Computed values

r2SCAN gives ordered Ge0.1Sn0.9 in R3m (-1.5% biaxial strain in the (0001) plane) a cell length a of 4.519 Å, a cell length c of 56.54 Å, a volumetric mass density of 5.684 g/cm³, an average nearest-neighbor distance ⟨dNN⟩ of 2.764 Å, a min. Ge–1NN distance of 2.659 Å and a longest Ge bond length in the first coordination shell of 2.728 Å. HSE06+D3 gives ordered Al0.25Ga0.75SF in P3m1 a volumetric mass density of 3.138 g/cm³, an average nearest-neighbor distance ⟨dNN⟩ of 1.916 Å, a cell length a of 7.263 Å, a cell length c of 5.101 Å, an average distance between each Ga atom and its closest neighbour of 1.761 Å and an average distance between each Al atom and its closest neighbour of 1.650 Å. PET-OMAD-S (machine-learned potential) predicts that K2SCl4I2 in I4/m has a formation enthalpy of -0.94 eV per atom. BEEF-vdW predicts that MgSnO3 in P2_1/m (-2.4% uniaxial strain along [010]) has a lowest optical phonon frequency at Γ (imaginary shown as negative) of 91.18 cm-1. HSE06 predicts that Ba3Sc2S6 in I4/mmm has a calculated min. direct gap of 1.981 eV. r2SCAN predicts that Ti2RuZn in P4/mmm (-1% uniaxial strain along [001]) has a lowest optical phonon frequency at Γ (imaginary shown as negative) of 158.1 cm-1. HISS predicts that FrRbAg2Te2 in P-3m1 has a Debye temperature (elastic) of 156.5 K. PBEsol gives GeB2ZrS3O3 in P1 (remark: without LO-TO splitting) a highest phonon wavenumber at q = 0 (without LO–TO splitting) of 1298 cm-1. SevenNet-l3i5 (machine-learned potential) predicts that Cd4HgZnTe6 in P3m1 has a cell volume per atom of 35.4 Å³ per atom. HSE06 predicts that In2Al2AsSb3 in Pmm2 (on the lattice of In2Ga2AsSb3) has a calculated bandgap of 0.99 eV. PBEsol predicts that SrZnPdGe2 in I-4m2 has a bulk elastic modulus of 80 GPa. r2SCAN predicts that KRbNaBiF6 in F-43m has a formation enthalpy of -2.82 eV per atom. AM05 gives BaYZn2Ge2 in P-3m1 a formation enthalpy of -0.58 eV per atom. r2SCAN predicts that HfW2C3 in P-3m1 has a (ρλ)_c of 9.748 10⁻¹⁶ Ω m². PBEsol gives La2Ni2Sn in Immm an intrinsic resistivity at 300 K of 52.5 micro-ohm cm. r2SCAN gives Bi2TeS3 in P1 (remark: doubtful) a ⟨ε∞⟩ of 9.919 and a direction-averaged n(0) of 3.150. PET-MAD-S 1.6 (machine-learned potential) predicts that AgZn2AlS4 in I-42m has a formation enthalpy of -0.97 eV per atom. LDA predicts that MgScCu2 in Fm-3m has an electronic density of states near the Fermi level (within about 0.2 eV) of 0.660 states/eV per atom and an average Fermi velocity of 5.021 10⁵ m/s. HSE06+D3(BJ) gives 1T-TaS2 in P-3m1 (+1.2% biaxial strain in the (0001) plane) a calculated bandgap of 0.00 eV. MACE-MPA-0 (machine-learned potential) predicts that Cr2MoVN4 in P3m1 (+2.4% biaxial strain in the (0001) plane) (remark: without LO-TO splitting) has a highest phonon wavenumber at q = 0 (without LO–TO splitting) of 537 cm-1. PBEsol predicts that ordered MgSn0.5Ge0.5As1.5P0.5 in P1 has a cell volume per atom of 25.3 Å³ per atom. PBEsol gives AgC2N3 in Pnma (+2% biaxial strain in the (001) plane) a cell volume per atom of 15.6 Å³ per atom. In experiments on unstrained AgC2N3 (Pnma), the volume is 14.53 Å³/atom (diffraction). PBEsol predicts that Ba2HfPdO6 in Fm-3m (remark: doubtful) has a static dielectric constant κ of 22.5. PBEsol predicts that Fe3GaAl2 in P4/mmm has a cell volume per atom of 11.5 Å³ per atom.